When CsLiTaNbO6 (R3m, No. 160) is calculated with LDA, the ΔHf is -2.75 eV atom⁻¹.
When Ru5Rh (Pmm2, No. 25) is calculated with MACE-MPA-0 (machine-learned potential), the ΔHf is 0.00 eV atom⁻¹.
We ran PET-OMat-S (machine-learned potential) on Pd4GeSi (C2/m, No. 12) (remark: doubtful; without LO-TO splitting) and found that its highest-frequency Γ mode without LO–TO splitting is 326 cm-1.
When Ga4Se3S (P3m1, No. 156) (+2% uniaxial strain along [1-100], other dimensions held) is calculated with PBEsol+D3(BJ), the electron effective mass is 0.11 m_e.
We ran r²SCAN on tantalum(IV) telluride (Cmce, No. 64) (on the lattice of ReTe2) and found that its density of states N(E) averaged over approximately EF ± 0.4 eV is 0.545 states/eV per atom.
Experiment gives In0.25Ga0.75N (alloy, wurtzite, P63mc) a band gap of 2.71 eV (film, spectroscopic ellipsometry). We ran GW (G0W0 from PBE) on InGa3N4 (P3m1, No. 156) (-0.5% biaxial strain in the (0001) plane) and found that its computed minimum direct band gap is 1.228 eV.
When SnGe5N8 (R-3m, No. 166) (-1.6% biaxial strain in the (11-20) plane) is calculated with HSE06@PBE, the computed band gap Eg is 2.73 eV.
We ran PBEsol on Pt2CoNi (I-4m2, No. 119) (on the lattice of Fe2CoNi) (remark: doubtful) and found that its net magnetization is 0.52 Bohr magnetons per atom.
When monoclinic cobalt monogermanide (-1.6% biaxial strain in the (001) plane) is calculated with PET-OMat-S (machine-learned potential), the average volume per atom is 13.1 Å³ per atom.
We ran SevenNet-0+D3(BJ) (machine-learned potential) on ScInGa2O6 (Cm, No. 8) (remark: without LO-TO splitting) and found that its highest-frequency Γ mode without LO–TO splitting is 691 cm-1.
When Hf2TiGeO8 (Cm, No. 8) is calculated with PBEsol, the computed minimum direct band gap is 3.117 eV.
We ran MACE-MPA-0 (machine-learned potential) on Mn3Co3In2N2 (Pmmm, No. 47) and found that its average volume per atom is 11.9 Å³ per atom.
When rock-salt magnesium monoxide (-1.6% biaxial strain in the (111) plane) is calculated with rigid-ion Morse (force field), the E(ε) − E(0) is 5.460 meV/atom and the average in-plane normal stress (+ tensile, − compressive) is -5.892 GPa.
When smithsonite (ZnCO3) (R-3c) (-3% biaxial strain in the (10-10) plane) is calculated with PBEsol, the computed minimum direct band gap is 4.582 eV.
We ran PBEsol on ZrSiC2 (R3m) (+2.25% uniaxial strain along [0001]) (remark: doubtful) and found that its εs is 21.5.
When δ-tungsten mononitride (P-6m2, No. 187) (+3% biaxial strain in the (0001) plane, other dimensions held) is calculated with r²SCAN, the density of states N(E) averaged over approximately EF ± 0.2 eV is 0.543 states/eV per atom and the mean carrier speed at the Fermi energy is 6.664 10⁵ m/s.
We ran PBE on MnFe3 (P4/mmm) and found that its density of states N(E) averaged over approximately EF ± 0.2 eV is 0.895 states/eV per atom, its mean carrier speed at the Fermi energy is 2.717 10⁵ m/s, its spin polarisation of the electronic states near the Fermi level is 40.30 % and its maximum spin magnetic moment on a single atom is 2.389 Bohr magnetons.
When a nanosheet of CrPCl (+2% uniaxial strain in its plane, at right angles to a shortest lattice vector) is calculated with WC (remark: doubtful), the electron affinity (EA) is 5.39 eV.
We ran WC on titanium orthosilicate (P-3m1, No. 164) and found that its computed minimum direct band gap is 3.277 eV.
When GePbC2 (P-6m2) is calculated with LDA (remark: without LO-TO splitting), the highest-frequency Γ mode without LO–TO splitting is 792 cm-1.
We ran Tersoff (force field) on β-gallium mononitride (+1.6% uniaxial strain along [001]) and found that its E(ε) − E(0) is 1.475 meV/atom and its longitudinal stress in uniaxial tension (+) or compression (−) is 2.629 GPa.
Experimentally, CdS (P63mc) has a band gap of 2.4 eV (greenockite). When wurtzite cadmium monosulfide is calculated with HSE06, the computed minimum direct band gap is 1.956 eV.
Experiment gives TlBr (Pm-3m) a zone-centre TO phonon of 43 cm⁻¹ (infrared reflectivity oscillator fit). We ran PBEsol on rock-salt thallium monobromide (Fm-3m, No. 225) (remark: without LO-TO splitting) and found that its highest-frequency Γ mode without LO–TO splitting is 59 cm-1.
We ran PBE on gadolinium hexaboride (Pm-3m, No. 221) and found that its ΔHf is -0.46 eV atom⁻¹.